DFT results

Ba5Bi2O9Br2 [R32] by DFT-PBEsol → calculated min. direct gap 1.00 eV
Ag3SCl [Pm-3m] by DFT-HSE06 → calculated min. direct gap 3.34 eV
Li2PdF5 [P-1] by DFT-r2SCAN → calculated min. direct gap 0.51 eV
double perovskite barium lutetium tantalate by DFT-HSE06 → calculated min. direct gap 5.07 eV, volumetric mass density 8.19 g/cm³, formation energy with respect to competing phases -89 meV atom⁻¹
BaWSiN4 [I-4] by DFT-HSE06 → calculated min. direct gap 4.07 eV, volumetric mass density 5.44 g/cm³, formation energy with respect to competing phases -75 meV atom⁻¹
Na2Pd3Se4 [Fmmm] by DFT-HSE06 → calculated min. direct gap 1.21 eV
magnesium metaborate [P21/c] by PBE0 → calculated min. direct gap 8.10 eV, volumetric mass density 2.79 g/cm³, formation energy with respect to competing phases 59 meV atom⁻¹
Ag5SbS4Cl2 [Amm2] by DFT-HSE06 → calculated min. direct gap 1.74 eV
lead tetrafluoride [I41/a] by DFT-HSE06 → calculated min. direct gap 3.60 eV
K2PdAs2 [Cmcm] by HSEsol → calculated min. direct gap 1.63 eV, volumetric mass density 4.03 g/cm³, formation energy with respect to competing phases -90 meV atom⁻¹
Tl2CdSiTe4 [I-42m] by HSEsol → calculated min. direct gap 0.93 eV, volumetric mass density 7.17 g/cm³, formation energy with respect to competing phases -17 meV atom⁻¹ [observed: density = 7.075 g/cm³ (tetragonal, X-ray density)]
SrZn2P2 [P-3m1] by LAK → calculated min. direct gap 1.59 eV [observed: smallest direct gap = 1.89 eV (powder, diffuse reflectance)]